Calculated properties

Calculations on tin selenide (Sn3Se4) (space group C2/m, monoclinic) with MACE-MPA-0 (machine-learned potential) yield a Hill-averaged shear modulus GH of 11.74 GPa, a Young's modulus E in the Hill approximation of 31.29 GPa, a νH of 0.332, a longitudinal wave speed cL in a polycrystal of 2.929 km s⁻¹, a shear sound speed (polycrystalline) of 1.468 km s⁻¹ and an elastic Debye temperature θD of 159.1 K. With PBEsol, we obtain for copper mercury titanium sulfide (Cu2HgTiS4) (space group I-42m, tetragonal) (+0.75% [100] uniaxial strain) a me* of 0.64 mₑ. Calculations on In4PAsSb2 (space group Amm2) (at 1 GPa) with r2SCAN yield a cell volume per atom of 30.4 Å3/atom. With HSE06, we obtain for NaLiGeTeO6 (space group R3) (+2% biaxial strain in the (0001) plane) a theoretical E_gap of 4.74 eV. With HSE06, we obtain for BeZn3Se4 (space group P-43m) (-1.5% uniaxial strain along [001]) a theoretical lowest direct band-gap energy E_dir of 2.896 eV, a directionally averaged hole effective mass (harmonic mean) of 0.414 mₑ, an E_strain of 0.908 meV atom⁻¹ and a uniaxial stress (tension positive) of -0.886 GPa. Calculations on scandium gallium aluminum nitride (Sc2GaAlN4) (space group Cm, monoclinic) with r2SCAN+rVV10 (remark: doubtful: it includes the strain energy of another functional's geometry) yield a formation enthalpy of -1.52 eV per atom. With r2SCAN, we obtain for the Au-Cu-Bi compound Au5Cu4Bi (space group P3m1, trigonal) a DOS within ~0.2 eV of EF of 0.324 states/eV per atom. With HSE06, we obtain for strontium gallium arsenide (Sr3Ga2As4) (space group C2/m, monoclinic) (remark: doubtful) a theoretical lowest direct band-gap energy E_dir of 0.458 eV. Calculations on the Nb-In compound Nb4In3 (space group I4/mmm, tetragonal) (with the lattice vectors of Nb4Al3) with PBEsol+DMFT yield a largest long-lived d-shell local moment in the paramagnetic state of 0.137 Bohr magnetons, a maximum short-time (τ = 0) d-shell moment of 1.745 Bohr magnetons and an effective mass enhancement of 1.100. With PBEsol, we obtain for the Ti-Ta-Mo compound TiTa2Mo5 (space group I4/mmm, tetragonal) (-1.6% [110] uniaxial strain) a cell volume per atom of 15.7 Å3/atom. With LDA, we obtain for Ge2Bi2S5 (space group P3m1, trigonal) (ordered P3m1 structure with 21% unlike-atom pairs) (remark: doubtful: it includes the strain energy of another functional's geometry) a formation enthalpy of -0.41 eV per atom. Calculations on lithium magnesium chloride (Li2MgCl4) (space group Cmmm, orthorhombic) with r2SCAN (remark: doubtful) yield a directionally averaged hole effective mass (harmonic mean) of 1.477 mₑ. Calculations on the Y-Au-Hg compound Y4AuHg (space group P4/mmm, tetragonal) with WC (remark: doubtful: it includes the strain energy of another functional's geometry) yield a formation enthalpy of -0.47 eV per atom. With HSEsol, we obtain for Ga4AlBP4Sb2 (space group Cm, monoclinic) (with the lattice vectors of Ga4AlBAs4Sb2) a theoretical E_gap of 1.12 eV. With r2SCAN, we obtain for tantalum tungsten boride (TaWB) (space group P4/mbm, tetragonal) a cell volume per atom of 12.9 Å3/atom. Calculations on MnCr2Co5 (space group Cmmm) with r2SCAN yield a ρ_calc of 9.177 g cm⁻³, an average nearest-neighbor distance of 2.415 Å, an a-axis lattice constant of 6.844 Å, a cell parameter along the b axis of 6.999 Å, a c-axis length of 3.427 Å and a mean bond length between the Mn site and its 12 nearest neighbours of 2.434 Å. With WC, we obtain for the Mn-Fe-Al compound MnFe5Al4 (space group P4/mmm, tetragonal) (remark: doubtful: it includes the strain energy of another functional's geometry) a formation enthalpy of -0.28 eV per atom. With PBEsol, we obtain for the Hf-Zr-Li compound HfZr2Li3 (space group I4/mmm, tetragonal) a cell volume per atom of 18.2 Å3/atom. Calculations on CS2 (space group P42/mnm, tetragonal) with PET-MAD-S 1.6+D3(BJ) (machine-learned potential) (remark: doubtful: it relaxed to a cell whose proportions differ from the given one's by over 8%) yield a Hill-averaged shear modulus GH of 2.93 GPa, a Young's modulus E in the Hill approximation of 7.22 GPa, a second-order elastic constant C11 of 7.45 GPa, a second-order elastic constant C12 of 2.66 GPa, a second-order elastic constant C13 of 3.25 GPa and a second-order elastic constant C33 of 7.33 GPa. Calculations on wurtzite InSb (space group P63mc, hexagonal) (-1.2% [0001] uniaxial strain) with SCAN yield a cell volume per atom of 34.4 Å3/atom. In experiments on unstrained InSb (F-43m), the volume is 33.98 Å³/atom (diffraction). With r2SCAN+rVV10, we obtain for titanium nickel silicide (TiNiSi2) (space group Cmcm, orthorhombic) a formation enthalpy of -0.58 eV per atom. Calculations on gallium telluride (Ga3Te4) (space group C2/m, monoclinic) with PBEsol yield a cell volume per atom of 27.5 Å3/atom. Calculations on cesium bismuth chloride (CsBiCl6) (space group R-3m, rhombohedral) with evGW@r2SCAN yield a theoretical E_gap of 3.95 eV. Calculations on the Ti-Mn-In compound Ti2MnIn (space group P4/mmm, tetragonal) (under 4 GPa pressure) with MS2 yield a cell volume per atom of 15.3 Å3/atom.